First-principles data

| Compound | Space group | Case | measured | Theory | Remark | Result |
|---|---|---|---|---|---|---|
| UPTe | I4/mmm, No. 139 | - | ordered moment = 1.4 μB (UGeTe type, for U) | MS-B86bl | - | density of electronic states g(E) within roughly 0.2 eV on either side of the Fermi level 1.908 states/eV per atom; spin polarization near EF 77.21 %; maximum local spin moment 1.574 Bohr magnetons |
| AlPd3 | P4/mbm, No. 127 | - | - | TM | - | V/N 14 Å^3/atom |
| Zn6CdMgO8 | P3m1, No. 156 | neutral vacancy on the oxygen sublattice (VO) (site 3 of 4), 32 atoms per supercell, pure elements as reference | - | MACE-MPA-0 (machine-learned potential) | - | energy of formation 4.9 eV |
| Al5CoRh4 | P4/mmm, No. 123 | - | - | r2SCAN meta-GGA | - | net magnetization 0.1 Bohr magnetons per atom |
| Bi4SSeTe4 | Cm | - | - | r²SCAN+D3(BJ) | - | theoretical energy band gap 0.9 eV |
| Cr4V3 | R-3, No. 148 | tantalum substitutional on vanadium (Ta_{V}), 1 out of 12 | - | HSE06 hybrid DFT | - | density of electronic states g(E) within roughly 0.4 eV on either side of the Fermi level 0.635 states/eV per atom |
| Cu7Ag | Cmmm, No. 65 | lithium substitutional on silver (LiAg), 1 out of 4 | - | BEEF-vdW | doubtful: it includes the strain energy of another functional's geometry | substitution energy E_sub -0.6 eV |
| Pb4Sn4Se2Te3S3 | Pm | - | - | PET-OMat-S (machine-learned potential) | - | V/N 31 Å^3/atom |
| RhZrAs | F-43m, No. 216 | neutral vacancy on the arsenic sublattice (VAs), 24 atoms per supercell, pure elements as reference | - | GGA-PBEsol | - | energy of formation 4.8 eV |
| MgY3Zn4 | R-3m | Mn substituting for Mg, 1 in 4 | - | HSEsol | - | density of electronic states g(E) within roughly 0.4 eV on either side of the Fermi level 0.491 states/eV per atom; spin polarization near EF -0.66 %; net spin magnetisation per cell 4.468 Bohr magnetons; maximum local spin moment 4.638 Bohr magnetons |
| Ti3NbC2N2 | R3m | (11-20) surface, 7.6 Å film | - | r2SCAN meta-GGA | - | γ_surf 3.2 J m⁻² |
| Na2Li2MgZnTe4 | Cm | - | - | PBE0 | - | theoretical energy band gap 2.7 eV |
| CuIr2Sc4Mg | R-3m, No. 166 | neutral iridium antisite on the scandium site (IrSc) (next to 1 Cu, 4 Ir, 3 Mg and 6 Sc), simulation box of 32 atoms | - | GGA-PBEsol | - | density of electronic states g(E) within roughly 0.4 eV on either side of the Fermi level 0.633 states/eV per atom |
| Sn4Si3Ge5 | Cm | - | - | MACE-MPA-0 (machine-learned potential) | - | heat of formation 0.1 eV per atom |
| Zn4CdMg2O7 | R3m, No. 160 | neutral vacancy on the zinc sublattice (VZn) (site 3 of 4), 42 atoms per supercell, pure elements as reference | - | PET-OMat-S (machine-learned potential) | - | energy of formation 5.4 eV |
| SiGe | C2/m, No. 12 | (001) slab, film thickness: 6.7 Å, termination: H | Si0.5Ge0.5 (alloy, amorphous): optical gap = 1.43 eV (film, hydrogenated a-Si,Ge:H, about 50 at.% Ge, magnetron sputtered, Tauc plot) | HSE06@PBE | doubtful: the cell's symmetry or starting geometry may have kept it from a lower structure | theoretical energy band gap 2.4 eV |
| Cd7ZnS6Se2 | P3m1 | neutral Se vacancy (next to 4 Cd), 48-atom cell | - | TASK | - | theoretical max. energy gap near EF 2.495 eV; theoretical HOMO-LUMO energy gap ΔEHL 2.495 eV |
| Al2V5 | C2/m, No. 12 | (100) slab, 13.7 Å slab | - | GGA-PBEsol | - | E_vac − EF 4.0 eV |
| Au3Ba2 | R-3m, No. 166 | - | - | rMGGAC | - | density of electronic states g(E) within roughly 0.2 eV on either side of the Fermi level 0.518 states/eV per atom |
| CuCo4Ti | F-43m, No. 216 | neutral titanium antisite on the copper site (TiCu), simulation box of 24 atoms | - | r²SCAN+rVV10 | doubtful | density of electronic states g(E) within roughly 0.4 eV on either side of the Fermi level 0.882 states/eV per atom; spin polarization near EF -44.04 %; net spin magnetisation per cell 21 Bohr magnetons; maximum local spin moment 1.729 Bohr magnetons |
| AlYO3 perovskite | - | boron substitutional on aluminum (BAl), 1 out of 8 | - | HSE06 hybrid DFT | - | a-axis lattice constant 5.418 Å; lattice constant b 7.362 Å; unit-cell edge length c 5.133 Å; ⟨d⟩ from the doped site to its 6 NNs 2.063 Å; relative change in mean atomic volume 1.056 % |
| Be2HgZnTe4 | P3m1 | - | - | HISS | - | theoretical energy band gap 1.8 eV |
| AgAlTe2 | I-42d | - | - | PET-OMat-S (machine-learned potential) | - | bulk modulus B 42 GPa |
| Al2InSb3 | C2, No. 5 | (100) slab, 20.0 Å slab | - | r2SCAN meta-GGA | - | VBM depth below vacuum 4.9 eV |
| Ba2YCu4O8 | Cmmm | Li substituting for Cu (site 1 of 2), 25% Li | - | PBEsol+DMFT | - | maximum PM-phase persistent d-shell moment 0.370 Bohr magnetons; largest instantaneous d-electron local moment 0.948 Bohr magnetons |
| BiLiSrTe3 | P2_1/m, No. 11 | - | - | r2SCAN meta-GGA | - | harmonic average of the effective mass of holes over crystal directions 0.658 m_0 |
| Y8C3N | R-3m, No. 166 | neutral nitrogen antisite on the carbon site (NC), simulation box of 24 atoms | - | r²SCAN+SOC | - | density of electronic states g(E) within roughly 0.4 eV on either side of the Fermi level 0.694 states/eV per atom |
| RbAgHgSe2 | C2/m | (010) surface, 8.8 Å film | - | r²SCAN+D4 | - | electron affinity χ 2.8 eV |
| Ba3LaO4 | C2/m | (010) surface, 7.5 Å film | - | r²SCAN+D3(BJ)-ATM | - | E_vac − EF 2.8 eV |
| Cu4Ni | I4/m, No. 87 | (110) slab, 7.9 Å slab | - | GGA-PBEsol | - | γ_surf 2.1 J m⁻² |
| In4Ag | I4/mmm, No. 139 | (110) slab, 4.6 Å slab | - | DFT-LDA | - | theoretical energy band gap 0.0 eV |
| scheelite VScO4 | - | aluminum substitutional on vanadium (Al_{V}), 1 out of 8 | undoped VScO4 (I41/amd): optical gap = 3.49 eV (77 K, lowest band of the luminescence excitation spectrum) | HSE06 hybrid DFT | - | theoretical max. energy gap near EF 2.632 eV; theoretical HOMO-LUMO energy gap ΔEHL 0.000 eV; net spin magnetisation per cell 2 Bohr magnetons; maximum local spin moment 0.377 Bohr magnetons |